First-principles data

crystal  symmetry  system  method  result  experiment
Sc2TiBiO6  R3  -  GGA-PBEsol  lattice constant a 5.454 Å; lattice constant c 14.33 Å; mass per unit volume 5.975 g/cm3; avg. NN distance rNN 2.038 Å  -
ordered Ba1.5Sr0.5ZrNbO6  I4mm  +0.5% uniaxial strain along [001]  GGA-PBEsol  lattice constant a 5.812 Å; lattice constant c 16.55 Å; mass per unit volume 6.298 g/cm3; avg. NN distance rNN 2.211 Å; d_min(Ba–first shell) 2.891 Å; maximum first-shell Ba–neighbour separation r_max 2.979 Å  -
VOBr  -  2D sheet, +1% uniaxial strain along a shortest lattice vector  GGA-PBE  lattice constant a 3.476 Å; unit-cell edge length b 3.781 Å; avg. NN distance rNN 2.150 Å; thickness between the outermost atoms 5.432 Å; d_min(V–first shell) 1.961 Å; maximum first-shell V–neighbour separation r_max 2.137 Å  -
rock-salt RbBr  Fm-3m  at 0.5 GPa  r²SCAN  lattice constant a 6.852 Å; mass per unit volume 3.415 g/cm3; avg. NN distance rNN 3.426 Å; d_min(Br–first shell) 3.426 Å; maximum first-shell Br–neighbour separation r_max 3.426 Å; volume strain εV -3.201 %  RbBr (Fm-3m) at ambient pressure: density 3.35 g/cm³ (single crystal, 300 K); RbBr (NaCl structure, Fm-3m) at ambient pressure: a = 6.87 Å
Rb2NaBiCl6  P4/mmm  +2% biaxial strain in the (001) plane  GGA-PBE  lattice constant a 5.571 Å; lattice constant c 11.29 Å; mass per unit volume 2.918 g/cm3; avg. NN distance rNN 2.877 Å; d_min(Cl–first shell) 2.660 Å; maximum first-shell Cl–neighbour separation r_max 2.786 Å  -
Ta3V3GaGe  R3  at 20 GPa  GGA-PBEsol  lattice constant a 6.809 Å; lattice constant c 8.240 Å; mass per unit volume 12.62 g/cm3; avg. NN distance rNN 2.451 Å; d_min(Ga–first shell) 2.651 Å; maximum first-shell Ga–neighbour separation r_max 2.729 Å  -
RuCo2Ni2Si10  I4mm  -1.5% biaxial strain in the (001) plane  GGA-PBEsol  lattice constant a 3.727 Å; lattice constant c 27.98 Å; mass per unit volume 5.273 g/cm3; avg. NN distance rNN 2.302 Å; d_min(Ni–first shell) 2.292 Å; maximum first-shell Ni–neighbour separation r_max 2.344 Å  -
Al6PAs5  P3m1  -  GGA-PBEsol  lattice constant a 3.993 Å; lattice constant c 19.55 Å; mass per unit volume 3.491 g/cm3; avg. NN distance rNN 2.435 Å  -
ordered Pd2Ge0.5Si0.5  Pmmn  at 4 GPa  r²SCAN  lattice constant a 4.295 Å; unit-cell edge length b 5.548 Å; lattice constant c 7.170 Å; mass per unit volume 10.23 g/cm3; avg. NN distance rNN 2.488 Å; d_min(Pd–first shell) 2.387 Å  -
ordered In0.5Ga0.5S0.5Se0.5  P-6m2  -  r2SCAN+D3(BJ)  lattice constant a 3.809 Å; lattice constant c 16.25 Å; mass per unit volume 4.808 g/cm3; avg. NN distance rNN 2.479 Å  -
ZrTi2N3  P2/m  -2.4% uniaxial strain along [010]  GGA-PBEsol  lattice constant a 5.341 Å; unit-cell edge length b 2.997 Å; lattice constant c 7.572 Å; mass per unit volume 6.275 g/cm3; avg. NN distance rNN 2.135 Å; d_min(Ti–first shell) 2.086 Å  -
TiSi2-type TiGe2  -  -0.75% biaxial strain in the (001) plane  r²SCAN  lattice constant a 5.006 Å; unit-cell edge length b 8.558 Å; lattice constant c 8.767 Å; mass per unit volume 6.830 g/cm3; avg. NN distance rNN 2.620 Å; d_min(Ge–first shell) 2.620 Å  TiGe2 (Fddd): a = 8.611, b = 5.031, c = 8.789 Å (powder XRD, on the paper's own axes); unstrained TiGe2 (TiSi2 type, Fddd): density 6.69 g/cm³ (X-ray)
ordered Zr0.5Ti0.5N  P4/mmm  -1.6% biaxial strain in the (001) plane  GGA-PBEsol  lattice constant a 3.070 Å; lattice constant c 4.426 Å; mass per unit volume 6.653 g/cm3; avg. NN distance rNN 2.171 Å; d_min(Zr–first shell) 2.171 Å; maximum first-shell Zr–neighbour separation r_max 2.213 Å  -
AuC6  P6/mmm  at 6 GPa  GGA-PBEsol  lattice constant a 4.246 Å; lattice constant c 4.822 Å; mass per unit volume 5.933 g/cm3; avg. NN distance rNN 1.605 Å; d_min(C–first shell) 1.406 Å; maximum first-shell C–neighbour separation r_max 1.420 Å  -
Mo3SnS8  Imm2  +2.25% biaxial strain in the (010) plane  PBE+D3(BJ)  lattice constant a 3.300 Å; unit-cell edge length b 23.57 Å; lattice constant c 5.927 Å; mass per unit volume 4.777 g/cm3; avg. NN distance rNN 2.439 Å; d_min(S–first shell) 2.405 Å  -
Cd2HgZnS4  P3m1  +1.6% biaxial strain in the (0001) plane  r²SCAN  lattice constant a 4.133 Å; lattice constant c 13.27 Å; mass per unit volume 5.235 g/cm3; avg. NN distance rNN 2.483 Å; d_min(Cd–first shell) 2.538 Å; maximum first-shell Cd–neighbour separation r_max 2.545 Å  -